First-principles data

With PBE0, we obtain for Bi2ScO4F (space group C2/m) (on the lattice of Bi2TlO4F) a theoretical direct gap Eg,dir of 4.499 eV.
With DFT-PBEsol, we obtain for Cd3Pb2SSe4 (space group Imm2) a me* of 0.23 m_e.
Calculations on KLaCs2I6 (space group R3) with DFT-r2SCAN (remark: without LO-TO splitting) yield a top zone-centre optical mode of 135 1/cm.
Calculations on hafnium orthosilicate (space group P4/nbm) with DFT-PBEsol yield a lowest Γ-point phonon frequency excluding acoustic modes (imaginary reported as negative) of 124.9 1/cm, an average ε∞ of 4.491, a direction-averaged n(0) of 2.119 and a birefringence Δn (ne − no) of -0.065. When HfSiO4 (phase not stated) is measured, the electronic permittivity is 3.8.
With DFT-PBEsol, we obtain for LaAlS2 (space group P21/m) a bulk modulus B of 70 GPa.
With PET-OMAD-S (machine-learned potential), we obtain for InAgZr2 (space group Cmmm) a G_VRH of 35.92 GPa, a Hill Young's modulus EH of 96.35 GPa, a Poisson's ratio (Hill) of 0.341, an aggregate compressional wave velocity VP of 4.225 km/s, a S-wave velocity of the polycrystalline material of 2.075 km/s and a Debye characteristic temperature from elastic data of 254.9 K.
Calculations on Cu4YMg (space group F-43m) with PET-OMat-S (machine-learned potential) yield a ΔEf of -0.24 eV per atom.
Calculations on strontium pyroniobate (space group Cmc21) with DFT-r2SCAN yield a lowest Γ-point phonon frequency excluding acoustic modes (imaginary reported as negative) of 49.12 1/cm, an average ε∞ of 4.357 and a direction-averaged n(0) of 2.087. Experiment gives Sr2Nb2O7 (Cmc21) a refractive index of 2.17 (at 589 nm, greatest principal value).
Calculations on ordered Sn0.5Ge0.5P0.5As0.5 (space group R3m) with DFT-HSE06 (remark: doubtful: it includes the strain energy of another functional's geometry) yield a ΔEf of 0.17 eV per atom.
With DFT-HSE06, we obtain for Pd2ZrCeSb2 (space group P-3m1) (remark: not the ground state) an average DOS within approximately ±0.2 eV of the Fermi level of 0.359 states/eV per atom, a spin polarization ratio near the Fermi energy of -5.51 % and a largest on-site spin moment of 1.012 μ_B.
With DFT-HSE06, we obtain for aluminium phosphide (space group P42/mnm) (remark: doubtful: it includes the strain energy of another functional's geometry) an energy difference ΔE with respect to the zincblende phase of 70.53 meV atom⁻¹.
Calculations on ZnAgAsO4 (space group I-4) (-0.75% biaxial strain in the (001) plane) with DFT-PBEsol yield a lowest Γ-point phonon frequency excluding acoustic modes (imaginary reported as negative) of 44.05 1/cm, an average ε∞ of 3.944 and a direction-averaged n(0) of 1.986.
Calculations on scandium niobate (space group Cmc21) with PET-MAD-S 1.6 (machine-learned potential) yield a lowest Γ-point phonon frequency excluding acoustic modes (imaginary reported as negative) of 25.30 1/cm.
With DFT-HSE06, we obtain for Mg5CdS6 (space group C2/m) a ΔEf of -1.42 eV per atom.
With DFT-r2SCAN, we obtain for ordered Ge0.2Si0.8C (space group I-4) an elastic stiffness coefficient c13 of 129.1 GPa, an elastic stiffness coefficient c33 of 400.1 GPa, an elastic stiffness coefficient c44 of 249.6 GPa, a Poisson's ratio (Hill) of 0.157, a hardness (Vickers, empirical estimate) of 29.46 GPa and an aggregate compressional wave velocity VP of 11.19 km/s.
Calculations on strontium chloride (space group P42/mnm) with DFT-PBEsol yield a volume of 32.7 Å³/atom. Experimentally, SrCl2 (Fm-3m) has a volume of 28.30 Å³/atom (diffraction).